DFT results

| Formula | Space group | System | Theory | Remark | Highest zone-center phonon frequency [cm⁻¹] | lab value |
|---|---|---|---|---|---|---|
| 2H-CuAlO2 | P63/mmc | - | DFT (PBEsol) | without LO-TO splitting | 835 | CuAlO2 (rhombohedral delafossite, R-3m): highest zone-centre phonon = 767.2 cm⁻¹ (Raman spectroscopy) |
| LiAuSe | P63/mmc | - | BLYP | without LO-TO splitting | 123 | - |
| rock-salt ScN | Fm-3m | under biaxial strain of -1.5% in the (001) plane | DFT (PBEsol) | without LO-TO splitting | 354 | ScN (Fm-3m): highest zone-centre phonon = 340.7 cm⁻¹ (film, spectroscopic ellipsometry) |
| trigonal SnCdHgSe3 | P3m1 | - | DFT (PBEsol) | without LO-TO splitting | 179 | - |
| tetragonal Th2Ga | I4/mcm | - | r2SCAN meta-GGA | without LO-TO splitting | 158 | - |
| YAl3O6 | R3 | -2.4% uniaxial strain along [0001] | DFT-LDA | without LO-TO splitting | 776 | - |
| dhcp Mg | - | - | CHGNet 0.3.0 (machine-learned potential) | without LO-TO splitting | 168 | Mg (hcp, P63/mmc): highest zone-centre phonon = 7.23 THz (290 K, Γ3+ mode, from force-constant fit to measured phonon data) |
| tetragonal SrMg2Al | P4/mmm | - | DFT (PBEsol) | without LO-TO splitting | 223 | - |
| vacancy-ordered double perovskite Rb2SnCl6 | - | - | r2SCAN meta-GGA | without LO-TO splitting | 309 | highest zone-centre phonon = 318.2 cm⁻¹ (single crystal, 295 K, Raman) |
| TaSiC2 | P3m1 | - | PET-OMat-S (machine-learned potential) | without LO-TO splitting | 771 | - |
| rhombohedral MnWF6 | R-3 | - | PET-OMat-S (machine-learned potential) | without LO-TO splitting | 582 | - |
| monoclinic ordered NaSbTe0.5Se1.5 | Pm | - | DFT (PBEsol) | without LO-TO splitting | 187 | - |
| hexagonal Li3N | P6/mmm | under biaxial strain of -3% in the (10-10) plane | DFT (PBEsol) | without LO-TO splitting | 795 | - |
| BeBr2 | Ibam | - | PBE+D3(BJ) | without LO-TO splitting | 593 | highest zone-centre phonon = 585 cm⁻¹ (powder, Raman spectroscopy) |
| rhombohedral TiBiSc2O6 | R3 | - | PET-OMat-S (machine-learned potential) | without LO-TO splitting | 602 | - |
| tetragonal ordered GeSe0.5Te0.5 | P4/mmm | - | AM05 | without LO-TO splitting | 96 | - |
| orthorhombic CaZn3O4 | Amm2 | - | WC | without LO-TO splitting | 599 | - |
| antiperovskite Sc3AlC | - | - | PET-MAD-S 1.6 (machine-learned potential) | without LO-TO splitting | 494 | - |
| K2BiNbO6 | Pmm2 | - | DFT (PBEsol) | without LO-TO splitting | 684 | - |
| orthorhombic ordered Hf0.25Zr0.75O2 | Pmm2 | under biaxial strain of +0.8% in the (100) plane | PET-MAD-S 1.6+D3(BJ) (machine-learned potential) | without LO-TO splitting | 699 | - |
| tetragonal NbPtAl2 | I-4m2 | - | MACE-MPA-0 (machine-learned potential) | without LO-TO splitting | 316 | - |
| MoTe2 | - | sheet, +1.2% biaxial strain in its plane | DFT (PBE) | without LO-TO splitting | 284 | - |
| CsCl-type RuAl | - | under biaxial strain of -3% in the (001) plane | DFT (PBE) | without LO-TO splitting | 338 | - |
| orthorhombic ordered W0.5Mo0.5Se2 | Pmmn | -4.5% [001] uniaxial strain | PBE+D3(BJ) | without LO-TO splitting | 343 | - |
| Ge3N2 | R-3m | - | PET-MAD-S 1.6 (machine-learned potential) | without LO-TO splitting | 551 | - |
| trigonal ordered In0.5Ga0.5N | P3m1 | under biaxial strain of +2% in the (10-10) plane, other dimensions fixed | PET-OMat-S (machine-learned potential) | without LO-TO splitting | 585 | - |
| fcc YH2 | - | - | r2SCAN meta-GGA | without LO-TO splitting | 1133 | - |
| tetragonal ordered MgS0.25Te0.75 | P-4m2 | under biaxial strain of +1.5% in the (001) plane, other dimensions fixed | optB88-vdW | without LO-TO splitting | 309 | - |
| B3 AlSb | - | under biaxial strain of +3% in the (001) plane, other dimensions fixed | DFT (PBE) | without LO-TO splitting | 283 | unstrained AlSb (F-43m): highest zone-centre phonon = 319 cm⁻¹ (infrared reststrahlen reflectivity) |
| ceria (CeO2) | Fm-3m | +0.5% biaxial strain in the (001) plane | DFT (PBEsol) | without LO-TO splitting | 438 | unstrained CeO2 (cubic fluorite, Fm-3m): highest zone-centre phonon = 462 cm⁻¹ (powder, Raman spectroscopy) |
| tetragonal ordered PbZr0.5Ti0.5O3 | P4/mmm | - | SevenNet-l3i5 (machine-learned potential) | without LO-TO splitting | 720 | - |
| trigonal Ga2AlP2Sb | P3m1 | lattice parameters set to Ga2AlAs2Sb values | MACE-MPA-0 (machine-learned potential) | without LO-TO splitting | 377 | - |